Simulation summary

Experimentally, In (I4/mmm) has a volume of 25.49 Å³/atom (diffraction).
Q: What does r2SCAN+rVV10 give for bcc indium?
A: The V/N is 26.2 A^3/atom.

In the lab, V3Si (Pm-3n) at ambient pressure shows a volume of 13.24 Å³/atom (diffraction).
Task: estimate the LDA result for A15 V3Si (space group Pm-3n) (at 4 GPa).
Answer: V/N 12.1 A^3/atom

Q: What does PBE+U give for CoSrBaO3 (space group #15)?
A: The V/N is 16.6 A^3/atom.

Measurements on HfGeO4 (I41/a) find a volume of 10.34 Å³/atom (diffraction).
Task: estimate the MACE-MPA-0 (machine-learned potential) result for hafnium germanate (HfGeO4) (space group #13).
Answer: V/N 10.5 A^3/atom